YNi3Cu2 (space group P6/mmm); HISS; calculated Eg 0.00 eV
B2 Ga2 P3 Sb1 (space group R3m), with the lattice vectors of Al₂B₂P₃Sb; DFT-HSE06; calculated Eg 1.26 eV
Ga4 Sb2 Sn1 Te1 (space group I-42m), external pressure of 8 GPa; DFT-HSE06; calculated Eg 1.21 eV
Co1 Zn1 Zr1 (space group Cmcm), under uniaxial strain of +1.6% in the [001] direction; DFT-HSE06; calculated Eg 0.00 eV
wurtzite beryllium monoxide; B3PW91; calculated Eg 9.84 eV; vs experiment: band gap 10.6 eV (wurtzite)
Sn3Pb5O12 (space group P1), +1% biaxial strain in the (001) plane; r2SCAN+SOC; calculated Eg 1.05 eV
Ag1 Ga2 Na1 O4 (space group R-3m), m/n superlattice, m = 1, n = 1; DFT (LDA) (remark: doubtful: the gap is so narrow that the bands may be crossed or inverted); calculated Eg 0.13 eV
Cd2 Pb2 S1 Se3 (space group Pm), [001]–[010] shear strain: +1.2%; DFT-PBEsol; calculated Eg 0.33 eV
Hg1 P2 (space group Pna2₁); DFT-r2SCAN; calculated Eg 1.47 eV
Al2 In1 La1 Pt2 (space group P-3m1); DFT-HSE06; calculated Eg 0.00 eV
tetragonal barium dioxide (space group I4/mmm); GW (G₀W₀@HSE06); calculated Eg 4.47 eV
pyrochlore lutetium dititanate, external pressure of 1.5 GPa; HSEsol; calculated Eg 4.26 eV
Cs2CdZnP2 (space group P-6m2); DFT-HSE06; calculated Eg 0.87 eV
Cu3 Mg2 S4 Te1 (space group R3m), under uniaxial strain of +3% in the [0001] direction; DFT-HSE06; calculated Eg 0.00 eV
Ca1 Ge1 Ir2 Si1 (space group I4mm); DFT-r2SCAN; calculated Eg 0.00 eV
Al1 N3 Sc2 (space group Immm), +3.6% strain along the [010] axis, no transverse cell relaxation; DD-RSH-CAM; calculated Eg 1.85 eV
Al8 Y1 Zr3 (space group R3m); DFT (LDA); calculated Eg 0.00 eV
As1 Ba5 P7 (space group Cm); ωB97X; calculated Eg 5.64 eV
Hf1 In1 Ru2 (space group Immm); DFT-HSE06; calculated Eg 0.00 eV
Al2 As3 B1 (space group I-4m2), external pressure of 4 GPa; WC; calculated Eg 0.66 eV
Be1 Se1 Te4 Zn4 (space group Imm2); HSEsol; calculated Eg 2.25 eV
strontium zincate (space group Pnma); DFT (LDA); calculated Eg 2.14 eV; vs experiment: SrZnO2 (Pnma): band gap 3.95 eV (nanostructure, optical absorption edge)
Al1 Ga2 N3 (space group Imm2), (001) biaxial strain, ε = +2%; r2SCAN+D4; calculated Eg 2.78 eV; vs experiment: Al1 Ga2 N3 (alloy, P63mc): band gap 4.09 eV (film, photoluminescence peak)
C1 Ir1 V2 (space group R3m), under uniaxial strain of -0.5% in the [11-20] direction; DFT-r2SCAN; calculated Eg 0.00 eV
Au2 C2 N2 O1 S1 (space group Pm), (001) biaxial strain, ε = +3%; rVV10; calculated Eg 1.65 eV
CdGa4As4S (space group R3m); DFT-PBEsol; calculated Eg 0.36 eV
Li4 O6 Sn1 Ti1 (space group C2/m); PBEsol+U; calculated Eg 2.76 eV
dicalcium nitride hydride (space group P-3m1); DFT-HSE06; calculated Eg 2.56 eV
Nb1 O7 Sn2 Ta1 (space group Cm), +3% strain along the [001] axis, no transverse cell relaxation; revTPSS; calculated Eg 1.83 eV
Al3 Ga1 In2 P6 (space group P31m); r2SCANh; calculated Eg 2.34 eV
Cl1 Mg1 S2 Sb1 (space group C2/m); DFT-PBEsol; calculated Eg 1.95 eV
At2 H1 Sc1 (space group P6₃/mmc), with the lattice vectors of YHAt₂; DFT (LDA); calculated Eg 1.66 eV